Simulation summary

With r²SCAN, we obtain for a neutral missing Hf atom in Hf1 Mn1 Rh1 Ti1 (P4mm) (32 atoms per supercell) an average outward relaxation of the first-neighbor shell around the defect of -0.029 angstrom and a maximum atomic displacement in the host lattice of 0.119 angstrom.
Calculations on a neutral Pt-on-Cu antisite (site 1 of 3) in Sc6PtCu5 (Cmmm) (36-atom cell) with HSE03 yield a DOS within ~0.4 eV of E_F of 0.544 states/eV per atom.
With GGA-PBEsol, we obtain for a Pd dopant on an Al site in A15 V3Al (substituted fraction x = 1/8) (remark: doubtful) a total spin magnetic moment of the cell of 0.000 Bohr magnetons.
In experiments on NiCr2S4 (C2/m), the ordered moment is 1.57 μB (for Cr, 1.8 K, powder neutron diffraction). With r2SCAN-L, we obtain for NiCr2S4 (I41/amd) (remark: doubtful) a DOS within ~0.4 eV of E_F of 0.479 states/eV per atom, a spin polarisation in the vicinity of the Fermi level of 70.52 % and a largest on-site spin moment of 2.666 Bohr magnetons.
Experimentally, K1 O3 Ta1 (Pm-3m) has a smallest direct gap of 4.35 eV (single crystal, spectroscopic ellipsometry). Calculations on K1 O3 Ta1 (C2/c) with HSE06 yield a calculated minimum vertical band gap of 5.042 eV.
With HISS, we obtain for a (110) slab of Al4 Co1 Ir5 (roughly 8 Å in thickness, outermost Co sites occupied by Cu) a net spin moment of 0.21 μ_B/atom.
With r²SCAN, we obtain for Mn2 O6 Pb1 (P-31m) (remark: not the ground state) a formation energy of -1.70 eV/atom.
Calculations on MgScZrIr (F-43m) with r2SCAN+D3(BJ)-ATM yield a volume of 18.6 Å³/atom.
Calculations on the Cl1 Cs1 O2(100) surface (Cmcm) (12.9 Å thick film) with PET-OMat-S (machine-learned potential) yield a surface energy of 0.16 J m-2.
Calculations on a Fe dopant on a vanadium site in Se1 V1 (Cmcm) (substituted fraction x = 1/16) with r²SCAN yield a unit cell dimension a of 3.833 angstrom, a lattice parameter b of 6.387 angstrom, a c of 6.027 angstrom, an average of the 6 shortest interatomic distances from the doping site of 2.638 angstrom and a relative change in volume per atom of -0.164 %.
With GGA-PBEsol, we obtain for a neutral native Pb interstitial in Cs2 F6 Pb1 (P-3m1) (27-atom simulation cell, with respect to the elemental phases) an energy of formation of -1.04 eV.
With WC, we obtain for a Mo dopant on a Ta site (site 2 of 4) in As1 Nb4 P7 Ta4 (Cm) (substituted fraction x = 1/8) a DOS within ~0.4 eV of E_F of 0.271 states/eV per atom.
Calculations on a neutral missing S atom (site 3 of 3) in Ga1 S1 (C2/m) (36-site supercell, μ_S at the S-rich limit) with HSE06+D3(BJ) (remark: doubtful: it includes the strain energy of another functional's geometry) yield an energy of formation of 3.36 eV.
Calculations on a neutral Ga antisite on the In site in Ga3 In1 N4 (I-42m) (32-atom simulation cell, with respect to the elemental phases) with GGA-PBEsol yield an energy of formation of -1.15 eV.
Calculations on Pb substituting for Al (next to 6 Al, 5 Pt and 2 Rh) in RhPt3Al4 (R3) (1 in 16) with r2SCAN+SOC yield a DOS within ~0.4 eV of E_F of 0.374 states/eV per atom.
Calculations on KAgC2 (P4/mmm) with MACE-MPA-0 (machine-learned potential) yield a volume of 24.9 Å³/atom.